Computed values

Formula & Space group & Case & observed & Functional & Mean atomic volume [Å3/atom] \\
\hline
Pd$_3$AgCu$_2$Sn$_2$ & Pm, #6 & - & - & r2SCAN meta-GGA & 15.9 \\
HfZrNbN$_3$ & I4mm, #107 & (001)-plane biaxial strain: +3% & - & PET-MAD-S 1.6 (machine-learned potential) & 12.2 \\
LaCuOSe & P4/nmm, #129 & (110)-plane biaxial strain: -1.5% & unstrained LaCuOSe (P4/nmm): volume 18.19 Å³/atom (diffraction) & AM05 & 17.4 \\
Ni$_4$MnCu$_3$ & I4/mmm, #139 & - & - & MACE-MPA-0 (machine-learned potential) & 11.7 \\
ordered W$_{0.5}$Mo$_{0.5}$Pt & Pm, #6 & - & - & r2SCAN meta-GGA & 15.3 \\
SnGeO2S2 & Cmmm & - & - & MACE-MPA-0 (machine-learned potential) & 16.3 \\
ordered In$_{0.5}$Ga$_{0.25}$Al$_{0.25}$N & Cm, #8 & uniaxially strained by -0.75% along [100] & - & DFT (PBEsol) & 13.1 \\
AgSbO$_2$ & C2/m, #12 & - & - & DFT (PBEsol) & 16.7 \\
face-centered cubic Mo & - & - & Mo (Im-3m): volume 15.58 Å³/atom (diffraction) & EAM (force field) & 17.5 \\
Sr$_5$Ti$_4$CrO$_{15}$ & Cmmm, #65 & - & - & PBE+U & 12.2 \\
NaCuH$_2$O$_2$ & Pm, #6 & - & - & DFT (PBEsol) & 9.4 \\
NiPb$_3$P$_4$ & I-42m, #121 & under 4 GPa & - & WC & 23.9 \\
Se & P3$_1$21, #152 & under 1.5 GPa & Se (P3121) at ambient pressure: volume 26.10 Å³/atom (diffraction) & DFT-LDA & 22.8 \\
CoNiSi$_4$ & P4/mmm, #123 & (001)-plane biaxial strain: -1% & - & MACE-MPA-0 (machine-learned potential) & 13.1 \\
berlinite (AlPO$_4$) & - & (11-20)-plane biaxial strain: -1.6% & unstrained AlPO4 (P3121): volume 12.86 Å³/atom (diffraction) & DFT (PBE) & 13.4 \\
GeSc3SbS7 & P3m1 & - & - & rVV10 & 22.3 \\